Relaxed structures from a DFT study of InP (F-43m) with Cl on 3.12% of the P sites (6.1×10²⁰ cm⁻³); periodic array of neutral dopants, at the undoped r2SCAN+rVV10 lattice

They can include metastable forms, forms that only their symmetry keeps from distorting, and reference structures, such as a clean host or a free molecule. Many lattices were held, and may come from another functional.

A doped cell (1 Cl, 32 In and 31 P atoms), relaxed in r2SCAN on the undoped crystal's lattice:
64
Lattice="11.7714 0 0 0 11.7714 0 0 0 11.7714" pbc="T T T"
In 8.835 2.925 0.015
In 0.014 5.875 0.017
In 5.903 5.858 0.018
In 8.854 8.808 0.018
P 1.484 1.457 1.469
P 7.343 1.458 1.457
P 4.424 4.395 1.485
P 10.313 4.397 1.481
P 7.371 7.341 1.485
P 1.482 7.367 1.458
P 4.438 10.274 1.493
P 10.317 10.287 1.487
In 0.019 2.921 2.941
In 5.901 2.925 2.949
In 2.964 5.923 2.903
In 8.788 11.749 2.903
In 2.952 11.76 2.927
In 8.839 5.872 2.953
In 0.016 8.81 2.951
In 5.904 8.808 2.969
P 4.445 1.413 4.433
P 10.243 1.455 4.357
P 7.367 4.397 4.427
P 1.484 4.47 4.357
P 4.425 7.34 4.431
P 10.313 7.346 4.428
P 1.528 10.267 4.433
P 7.373 10.287 4.431
In 3.111 3.103 5.724
In 11.612 11.601 5.726
In 8.826 2.921 5.905
In 0.019 5.887 5.905
In 5.903 5.875 5.9
In 8.836 8.81 5.902
In 3.021 8.83 5.954
In 5.883 11.692 5.955
Cl 0.783 2.159 6.668
P 7.355 1.457 7.37
P 4.445 4.395 7.413
P 10.242 4.47 7.37
P 1.483 7.358 7.369
P 7.344 7.367 7.368
P 10.318 10.267 7.414
P 4.39 10.322 7.455
In 2.668 0.27 8.554
In 2.951 5.9 8.837
In 8.789 5.923 8.849
In 5.873 8.839 8.842
In 8.813 11.76 8.838
In 5.881 2.871 8.905
In 0.069 8.83 8.907
In 11.61 3.103 8.997
P 4.388 1.37 10.274
P 10.319 1.413 10.331
P 1.527 4.395 10.331
P 7.37 4.395 10.309
P 4.437 7.334 10.323
P 10.316 7.34 10.31
P 1.569 10.322 10.276
P 7.379 10.274 10.323
In 3.019 2.871 11.767
In 2.956 8.839 11.759
In 0.07 11.692 11.769
In 5.871 11.755 11.757

A doped cell (1 Cl, 32 In and 31 P atoms), relaxed in r2SCAN on the undoped crystal's lattice:
64
Lattice="11.7714 0 0 0 11.7714 0 0 0 11.7714" pbc="T T T"
In 5.898 0 0.012
In 2.945 2.945 0.014
In 8.817 2.943 0.012
In 0 5.898 0.012
In 5.886 5.886 0
In 2.943 8.817 0.012
In 8.828 8.828 0
In 11.77 11.77 0.014
P 1.471 1.471 1.471
P 7.357 1.471 1.471
P 4.417 4.417 1.476
P 10.297 4.417 1.466
P 1.471 7.357 1.471
P 7.357 7.357 1.471
P 4.417 10.297 1.466
P 10.297 10.297 1.476
In 8.817 0 2.931
In 5.898 2.943 2.931
In 11.77 2.945 2.929
In 2.943 5.898 2.931
In 8.828 5.886 2.943
In 0 8.817 2.931
In 5.886 8.828 2.943
In 2.945 11.77 2.929
P 4.433 1.457 4.395
P 10.281 1.486 4.395
P 1.457 4.433 4.395
P 7.352 4.417 4.412
P 4.417 7.352 4.412
P 10.297 7.362 4.412
P 1.486 10.281 4.395
P 7.362 10.297 4.412
In 3.057 3.057 5.771
In 11.657 11.657 5.771
In 8.815 2.945 5.884
In 5.898 5.898 5.885
In 11.77 5.899 5.884
In 2.945 8.815 5.884
In 8.817 8.817 5.885
In 5.899 11.77 5.884
P 10.281 4.433 7.343
P 4.433 10.281 7.343
Cl 1.471 1.471 7.357
P 7.357 1.471 7.357
P 4.433 4.433 7.371
P 1.471 7.357 7.357
P 7.357 7.357 7.357
P 10.281 10.281 7.371
In 5.899 2.945 8.83
In 2.945 5.899 8.83
In 8.817 5.898 8.829
In 5.898 8.817 8.829
In 11.77 8.815 8.83
In 8.815 11.77 8.83
In 11.657 3.057 8.943
In 3.057 11.657 8.943
P 4.433 1.486 10.319
P 10.281 1.457 10.319
P 1.486 4.433 10.319
P 7.362 4.417 10.303
P 4.417 7.362 10.303
P 10.297 7.352 10.303
P 1.457 10.281 10.319
P 7.352 10.297 10.303

A doped cell at another concentration (1 Cl, 16 In and 15 P atoms), relaxed in r2SCAN on the undoped crystal's lattice:
32
Lattice="-5.8857 5.8857 5.8857 5.8857 -5.8857 5.8857 5.8857 5.8857 -5.8857" pbc="T T T"
P 4.509 4.424 -4.421
In 5.973 2.993 -2.895
P 4.262 7.385 -1.579
P 4.511 1.467 -1.467
P 10.158 1.443 -1.383
In 5.472 5.644 -0.25
In 0.088 5.838 -0.05
In 2.845 8.918 -0.089
In 2.915 2.809 -0.023
In 8.8 2.966 0.134
P 4.262 -1.364 1.443
P 1.381 1.481 1.467
P 7.266 1.476 1.462
P 4.272 4.326 1.5
P -1.375 4.41 1.476
P 1.484 7.363 1.466
In 8.788 -0.018 2.796
In 2.902 0.147 2.961
In 0.034 2.973 3.03
In 5.923 3.032 2.966
In 2.838 5.806 3.022
In 5.472 -2.693 3.184
P 7.408 -1.551 4.33
P 4.509 1.479 4.405
P 1.523 -1.387 4.494
P 1.597 4.189 4.64
In 0.034 5.799 5.856
In 3.127 2.538 6.291
Cl 0.379 1.544 7.285
In 3.126 0.413 8.416
P 1.595 -1.236 10.065
In 0.038 -0.024 11.683

A doped cell at another concentration (In16P15Cl), relaxed in r2SCAN on the undoped crystal's lattice:
{"group": "I-43m", "cell": {"a": 11.771}, "sites": [["Cl", "2a", 0, 0, 0], ["In", "8c", 0.1346, 0.1346, 0.8654], ["In", "24g", 0.1239, 0.3758, 0.6242], ["P", "6b", 0, 0, 0.5], ["P", "24g", 0.0016, 0.2514, 0.2514]]}

A doped cell at another concentration (In16P15Cl), relaxed in r2SCAN on the undoped crystal's lattice:
{"group": "R3m", "cell": {"a": 16.647, "c": 10.194}, "sites": [["Cl", "3a", 0, 0, 0.4851], ["In", "3a", 0, 0, 0.8767], ["In", "9b", 0.0014, 0.5007, 0.7502], ["In", "9b", 0.0922, 0.1844, 0.4093], ["In", "9b", 0.1679, 0.0839, 0.0798], ["In", "18c", 0.0004, 0.2514, 0.7516], ["P", "9b", 0.0003, 0.5001, 0.5019], ["P", "9b", 0.0828, 0.1657, 0.1659], ["P", "9b", 0.1743, 0.0871, 0.8293], ["P", "18c", 0.0841, 0.4148, 0.1692]]}

A doped cell at another concentration (In16P15Cl), relaxed in r2SCAN on the undoped crystal's lattice:
{"group": "R3m", "cell": {"a": 16.647, "c": 10.194}, "sites": [["Cl", "3a", 0, 0, 0.3853], ["In", "3a", 0, 0, 0.704], ["In", "9b", 0.0928, 0.1856, 0.4099], ["In", "9b", 0.1665, 0.0833, 0.0831], ["In", "9b", 0.1677, 0.3354, 0.0788], ["In", "18c", 0.0873, 0.4187, 0.4255], ["P", "9b", 0.0852, 0.1705, 0.1633], ["P", "9b", 0.1603, 0.0802, 0.8366], ["P", "9b", 0.1669, 0.3338, 0.8322], ["P", "18c", 0.0836, 0.415, 0.1735]]}

A doped cell (1 Cl, 32 In and 31 P atoms), relaxed in r2SCAN on the undoped crystal's lattice:
64
Lattice="11.7714 0 0 0 11.7714 0 0 0 11.7714" pbc="T T T"
In 2.952 2.921 0.006
In 0.012 5.912 0.026
In 5.859 5.906 0.022
In 8.795 2.962 0.107
P 10.352 10.306 1.425
P 1.465 1.472 1.471
P 7.28 1.473 1.468
P 4.385 4.424 1.481
P 10.352 4.41 1.518
P 1.519 7.358 1.47
P 7.37 7.358 1.471
P 4.386 10.29 1.462
In 8.79 11.753 2.829
In 2.951 0.021 2.936
In 8.842 5.884 2.945
In 0.012 8.803 2.916
In 5.859 8.807 2.922
In 0.074 2.953 3.015
In 5.849 2.957 2.957
In 2.895 5.795 3.033
P 10.189 1.492 4.311
P 4.45 1.433 4.411
P 7.347 4.422 4.406
P 4.385 7.348 4.405
P 10.352 7.311 4.419
P 7.413 10.239 4.352
P 1.478 10.299 4.413
P 1.609 4.199 4.63
In 11.396 11.503 5.613
In 5.945 11.7 5.815
In 8.785 2.931 5.898
In 0.074 5.813 5.875
In 5.849 5.871 5.872
In 8.795 8.721 5.867
In 2.952 8.822 5.907
In 3.093 2.534 6.294
Cl 0.358 1.51 7.318
P 10.189 4.518 7.337
P 4.451 10.296 7.32
P 7.312 1.472 7.357
P 4.45 4.418 7.396
P 1.465 7.357 7.357
P 7.28 7.36 7.355
P 10.196 10.204 7.379
In 3.092 0.408 8.421
In 8.783 0.013 8.816
In 2.951 5.893 8.808
In 8.79 5.999 8.847
In 5.849 8.844 8.842
In 0.075 8.9 8.839
In 5.945 3.013 8.9
In 11.396 3.216 9.097
P 1.609 10.518 10.082
P 4.451 1.509 10.304
P 1.478 4.416 10.301
P 4.386 7.366 10.31
P 10.352 7.404 10.294
P 7.347 10.292 10.308
P 10.196 1.45 10.396
P 7.413 4.476 10.361
In 2.896 8.921 11.679
In 0.075 11.761 11.7
In 8.843 8.831 11.769
In 5.849 11.758 11.756
